DFT results

| formula | symmetry | theory | lattice constant a [Å] | lattice parameter b [Å] | unit cell dimension c [Å] | mass per unit volume [g cm⁻³] | average nearest-neighbor distance [Å] | mean As–neighbor distance (9 nearest neighbors) [Å] | expt. |
|---|---|---|---|---|---|---|---|---|---|
| orthorhombic LiSrAs | Pnma | PBEsol | 7.552 | 4.486 | 7.999 | 4.154 | 2.817 | 2.999 | a = 7.646, b = 4.516, c = 8.04 Å (X-ray diffraction, on the paper's own axes) |